With r2SCAN, we obtain for FeRuP4 in P2/m (remark: without LO-TO splitting) a top optical phonon of 497 cm-1.

With r2SCAN+rVV10, we obtain for Cs2LiScI6 in P-3m1 (remark: without LO-TO splitting) a top optical phonon of 302 cm-1.

Calculations on CuAu-ordered CuAlS₂ with r2SCAN (remark: without LO-TO splitting) yield a top optical phonon of 457 cm-1. Measurements on CuAlS2 (I-42d) find a highest zone-centre phonon of 446 cm⁻¹ (single crystal, 300 K, Raman scattering).

With r2SCAN, we obtain for Sr₃Al₂Si₂ in #71 (remark: without LO-TO splitting) a top optical phonon of 400 cm-1.